Simulation summary

Task: estimate the GGA-PBE result for Co₃Fe₅ (Cmmm, orthorhombic).
Answer: density of states within about 0.2 eV of the Fermi level 0.653 states/eV per atom, spin polarisation near the Fermi level -46.98 % and largest spin moment on one atom 2.614 μB

Q: What does PW91 give for Al₂Cu (Fm-3m, cubic) (in the PtAl₂ lattice)?
A: The density of states within about 0.2 eV of the Fermi level is 0.313 states/eV per atom and the mean Fermi velocity is 10.87 10⁵ m/s.

Task: estimate the GGA-PBE result for B2 TiRu (Pm-3m).
Answer: density of states within about 0.2 eV of the Fermi level 0.268 states/eV per atom and mean Fermi velocity 6.557 10⁵ m/s

Q: What does GGA-PBE give for ordered Ge₀.₅Si₂Sn₀.₅C₂ (Imm2, orthorhombic) (+1% biaxial strain parallel to (001))?
A: The density of states within about 0.2 eV of the Fermi level is 0.098 states/eV per atom and the mean in-plane stress, positive in tension is 2.789 GPa.

Q: What does GGA-PBEsol give for SnIn₃Cu₂ (Amm2, orthorhombic) (pressure: 4.5 GPa)?
A: The density of states within about 0.2 eV of the Fermi level is 0.361 states/eV per atom.

Task: estimate the TPSS result for Pb2ZrNbO6 (Fm-3m).
Answer: density of states within about 0.2 eV of the Fermi level 0.369 states/eV per atom

Task: estimate the PBE+rVV10L result for ReWNb₂Zr₂ (C2/m, monoclinic).
Answer: density of states within about 0.2 eV of the Fermi level 0.623 states/eV per atom

Task: estimate the GGA-PBE result for PbGeSe₃ (P3m1, trigonal) (-1.5% biaxial strain parallel to (0001)).
Answer: density of states within about 0.2 eV of the Fermi level 0.392 states/eV per atom

Q: What does GGA-PBE give for Ni₂LaGe₂ (I4/mmm, tetragonal) (-0.5% [001] uniaxial strain)?
A: The density of states within about 0.2 eV of the Fermi level is 0.777 states/eV per atom.

Task: estimate the GGA-PBE result for NiPdGe₂ (Pmn2₁, orthorhombic).
Answer: density of states within about 0.2 eV of the Fermi level 0.283 states/eV per atom

Task: estimate the GGA-PBEsol result for InWAs3 (R-3c).
Answer: density of states within about 0.2 eV of the Fermi level 0.496 states/eV per atom

Task: estimate the GGA-PBEsol result for W2IrPt (Pmm2).
Answer: density of states within about 0.2 eV of the Fermi level 0.472 states/eV per atom, mean Fermi velocity 5.555 10⁵ m/s, shear modulus (Hill average) 196.7 GPa, Young's modulus (Hill average) 496.9 GPa, Poisson's ratio (Hill average) 0.263 and longitudinal speed of sound in a polycrystal 5.388 km/s

Task: estimate the r²SCAN result for Ru₂TaTi (Fm-3m, cubic) (remark: doubtful).
Answer: density of states within about 0.2 eV of the Fermi level 0.770 states/eV per atom

Task: estimate the r²SCAN result for RuMoCN (P-6m2) (at 4 GPa).
Answer: density of states within about 0.2 eV of the Fermi level 0.665 states/eV per atom

Task: estimate the optB88-vdW result for ordered Zr₀.₅Hf₀.₅GeSi (C2, monoclinic).
Answer: density of states within about 0.2 eV of the Fermi level 0.336 states/eV per atom

Q: What does PBEsol+U give for La2TiCoO6 (Fm-3m) (at 4 GPa)?
A: The density of states within about 0.2 eV of the Fermi level is 0.454 states/eV per atom, the spin polarisation near the Fermi level is -100 % and the largest spin moment on one atom is 2.698 μB.
Experiment gives La2TiCoO6 (P21/c) at ambient pressure an ordered moment of 2.88 μB (for Co, 1.5 K, neutron powder diffraction).

Q: What does GGA-PBE give for PtSi (Pm-3m, cubic)?
A: The density of states within about 0.2 eV of the Fermi level is 0.354 states/eV per atom and the mean Fermi velocity is 9.195 10⁵ m/s.

Task: estimate the GGA-PBE result for IrScSi₃ (I4mm, tetragonal).
Answer: density of states within about 0.2 eV of the Fermi level 0.319 states/eV per atom

Q: What does GGA-PBE give for Sr2TiNbO6 (P4/mmm) (+0.8% uniaxial strain along [100])?
A: The density of states within about 0.2 eV of the Fermi level is 0.206 states/eV per atom, the energy relative to the unstrained cell is 0.646 meV/atom and the uniaxial stress, positive in tension is 2.245 GPa.

Q: What does r²SCAN give for In4P2BiSb (Cm)?
A: The density of states within about 0.2 eV of the Fermi level is 0.051 states/eV per atom.

Q: What does BLYP give for SnPdAg₂ (Pm, monoclinic) (+2% biaxial strain parallel to (001))?
A: The density of states within about 0.2 eV of the Fermi level is 0.404 states/eV per atom.

Task: estimate the PW91 result for AgIrW₂ (Pmm2, orthorhombic).
Answer: density of states within about 0.2 eV of the Fermi level 0.678 states/eV per atom and mean Fermi velocity 3.917 10⁵ m/s

Task: estimate the SCAN result for Al₂Hf₃Ba₃ (P-4m2, tetragonal).
Answer: density of states within about 0.2 eV of the Fermi level 1.118 states/eV per atom

Q: What does GGA-PBE give for bcc Ag?
A: The density of states within about 0.2 eV of the Fermi level is 0.290 states/eV per atom, the mean Fermi velocity is 13.62 10⁵ m/s, the elastic constant C11 is 81.96 GPa, the elastic constant C12 is 90.30 GPa and the elastic constant C44 is 52.80 GPa.